Q: What does DFT-r2SCAN give for La$_2$Ta$_3$Si$_4$ (P2$_1$/c)?
A: The atomic volume is 19.2 Å³ per atom.

Q: What does DFT-r2SCAN give for half-Heusler MnCuSb?
A: The shear modulus is 39.5 GPa, the modulus of elasticity is 102 GPa, the Poisson ratio is 0.30, the crystal density is 7.08 g/cm³, the bulk modulus −V(∂P/∂V) is 83.9 GPa and the Ranganathan–Ostoja-Starzewski anisotropy index is 0.27.
When it is measured, the bulk modulus is 58.2 GPa (powder, synchrotron XRD in a diamond anvil cell).

Q: What does r2SCAN+rVV10 give for Ce$_2$NSCl$_2$ (Pmc2$_1$)?
A: The nearest-neighbour bond length d(Ce–N) is 2.21 Å, the nearest-neighbour bond length d(Ce–S) is 2.82 Å and the nearest-neighbour bond length d(Ce–Cl) is 2.85 Å.

Task: estimate the DFT-r2SCAN result for Sr3MgGa2 (P4/mmm).
Answer: partial DOS of Sr 4d states at E$_F$ per eV and Sr atom 0.55, partial DOS of Ga 4s states at E$_F$ per eV and Ga atom 0.024 and partial DOS of Ga 4p states at E$_F$ per eV and Ga atom 0.72

Q: What does DFT-HSE06 give for Ag$_3$RuBr$_7$ (Cm)?
A: The calculated smallest direct band-gap energy E$_g$,dir is 0.91 eV.

Task: estimate the DFT-r2SCAN result for NaAg$_2$F$_4$ (I4$_1$/amd).
Answer: EFG V$_{zz}$ (F) 7.68 ×10²¹ V/m² and EFG asymmetry parameter η at the F site 0.42

Q: What does DFT-r2SCAN give for MnPd$_2$Cu (Fm$\bar{3}$m)?
A: The incompressibility is 155 GPa.

Q: What does DFT-r2SCAN give for La$_3$TiP$_5$ (P6$_3$/mcm)?
A: The wavelength of the dip in reflectivity is 410 nm and the reflectivity at the bottom of the spectral dip is 38 %.